Crystal	Symmetry	System	Theory	V/N [Å^3/atom]	observed
fcc Mo	-	-	DFT-PBE	16	Mo (Im-3m): volume 15.58 Å³/atom (diffraction)
TaVCSi	R3m, #160	pressurized to 5 GPa	PET-OMat-S (machine-learned potential)	13	-
WTa3N4	P2/m, #10	-	DFT-PBE	11	-
TaWCo6	P-6m2	+1.5% biaxial strain in the (11-20) plane	EAM (force field)	12	-
Ga2TeSe	P63mc	-	DFT (LDA)	26	-
perovskite SrMoO3	Pm-3m, #221	-	MACE-MPA-0 (machine-learned potential)	14	-
SiO2	P3221, #154	pressurized to 9 GPa	PET-OMAD-S (machine-learned potential)	11	SiO2 (P3221) at ambient pressure: volume 12.55 Å³/atom (diffraction)
LaBi5Al2O12	Cm, #8	-	DFT-PBEsol	15	-
Sn2GeSi3N8	Pm, #6	-1% biaxial strain parallel to (010)	PET-OMat-S (machine-learned potential)	13	-
KAg2PS4	I-42m, #121	-	DFT-PBEsol	22	volume 22.56 Å³/atom (diffraction)
CuSn3O4	P4mm, #99	-	rev-vdW-DF2	17	-
MgHgCrF6	P42nm, #102	-	PBE+U	14	-
Sn3C2Ge	P3m1	-	DFT-PBE	20	-
Na8Li3InPb4	P-6m2	-	DFT-PBE	30	-
w-BN	P63mc, #186	uniaxially strained by +2.4% along [1-100]	revPBE	6	unstrained BN (F-43m): volume 5.91 Å³/atom (diffraction)
Rb2MgZnF6	P4/mmm, #123	+1.5% biaxial strain parallel to (001)	DFT-PBEsol	14	-